First-principles data

Ge₂LaOs(100) surface (space group P2₁/m, #11) by r2SCAN → r2SCAN energy change on adsorption of CH₄ without dissociation -0.19 eV
hexagonal lithium peroxide by HSE06 → theoretical VBM–CBM gap 4.4 eV [measured: optical gap 3.0 eV (powder, 295 K, UV/Vis diffuse reflectance)]
strontium zinc oxide (space group Pnma, #62), ion: Mn2+ by a hybrid's calculation of manganese's light (HSE06 ΔSCF on r2SCAN+U's structure, scaled to measurement) → Mn²⁺ emission energy 2.14 eV
SiC: 4H-SiC with 1 B, 2 C and 1 O added, and 1 Si removed, in charge state −1, structure 41ffab by our DFT code (PBEsol) → energy difference ΔE with respect to the starting configuration 2.28 eV
−0.8%-strained Os/Co₃/Cu₂ heterostructure by Quantum ESPRESSO (ultrasoft) → workfunction 4.65 eV, work of separation of the capping layer 3.77 J/m²
cesium lithium tungstate (space group I-4, #82) by r2SCAN → enthalpy of formation -2.4 eV/atom
AlRb₃S₃ (space group C2/m, #12) by HSE06 → theoretical smallest valence-to-conduction band separation at the same k-point 3.79 eV
3C-gallium phosphide(110) surface by DD-RSH-CAM, with the vacuum from r2SCAN+rVV10 → ionisation energy (DD-RSH-CAM) 5.76 eV, DD-RSH-CAM electron affinity 3.46 eV [measured: ionisation energy 6.01 eV ((110) face), electron affinity 3.45 eV (single crystal, (110) face, cleaved surface, approximate preliminary value, photoemission)]
Tb2Rh3Sn5 (space group Ibam) by PBEsol → crystallographic density Dx 9.58 g/cm3, DOS at EF 0.55 per eV per atom
IrLiRhSi₂ (space group P4/nmm, #129) by r2SCAN → magnetization M 0.0 μB/atom
CaPr2Pd2 (space group C2/m) by r2SCAN → crystallographic density Dx 6.53 g/cm3, decomposition energy (negative if stable) 36 meV/atom, DOS at EF 0.58 per eV per atom
AlK₃S₃ (space group C2/m, #12) by HSE06 → theoretical smallest valence-to-conduction band separation at the same k-point 4.06 eV
Ba₂MnO₆Te (space group Fm-3m, #225) by r2SCAN+U → enthalpy of formation -2.4 eV/atom
AlGeLiO₄ (space group Imma, #74) by r2SCAN → enthalpy of formation -2.4 eV/atom
GeI₃In (space group Pna2₁, #33) by r2SCAN+rVV10 → crystallographic density Dx 5.09 g/cm3, decomposition energy (negative if stable) 124 meV/atom, cohesive energy (E_coh) 2.58 eV/atom
GaAs with 45% AlAs, doped with 10^18.6 cm⁻³ Zn, grown at 520 °C with anion share 0.5 and 10^−3 bar of hydrogen, annealed at 350 °C by HSE (33% exact exchange) defect energies in mass action → log₁₀(p/cm⁻³) 18.27, supersaturation in energy terms -0.0179 eV
zinc aluminate spinel (space group Fd-3m, #227) by r2SCAN+rVV10 → theoretical VBM–CBM gap 4.8 eV
niobium-doped WSe₂ with a dopant concentration of 10^20.3 cm⁻³, grown at 1100 °C and anion share 0.8 by our DFT code (r2SCAN) (remark: an upper limit) → log10 of the number of compensating elementary charges per cm³ 12
AuBi₂GdO₆ (space group P2/m, #10), neutral O vacancy by r2SCAN → vacancy-induced change in total magnetic moment 0.00 μ_B
B₃Ba₄N₆Na (space group Im-3m, #229) by HSE06 → theoretical smallest valence-to-conduction band separation at the same k-point 3.73 eV
HfSnBr6 (space group R-3) by HSE06 → theoretical smallest valence-to-conduction band separation at the same k-point 2.99 eV
copper antimony ditelluride (space group P6₃mc, #186) by r2SCAN+rVV10 → average volume per atom 28 Å³ per atom
BrCa₂H₃ (space group P6₃/mmc, #194) by r2SCAN → average volume per atom 15 Å³ per atom
CaCuN(101) surface (space group P4₂/mmc, #131) by r2SCAN+rVV10 → electron work function 2.5 eV
hexagonal YGaO3 (space group P63cm), neutral O vacancy, O-rich by r2SCAN → ΔEf 4.9 eV
B20 RhSn by r2SCAN → magnetization M 0.0 μB/atom
HKSi₂ (space group P3m1, #156) by r2SCAN+rVV10 → average volume per atom 20 Å³ per atom
InP with 25% GaP, doped with 10^19.25 cm⁻³ Zn, grown at 725 °C with anion share 0.7 by VASP (PBEsol with hybrid band edges) (remark: in holes, at the solubility limit) → log₁₀ of the upper limit on doping in cm⁻³ 18.11
Nd₄O₄Se₃ (space group Amm2, #38) by r2SCAN → enthalpy of formation -3.0 eV/atom
Si: the Si(001) surface with 2 N, 1 O and 1 H added, and 1 Si removed, structure 83b3d5 by our DFT code (PBEsol) → energy difference ΔE with respect to the starting configuration -0.07 eV
Al₄Cu₇Zr₄ (space group I-42m, #121) by r2SCAN → magnetization M 0.0 μB/atom
Pt3Cu2Ga (space group C2/m), (001) surface by r2SCAN → surface energy γ 1.0 J/m²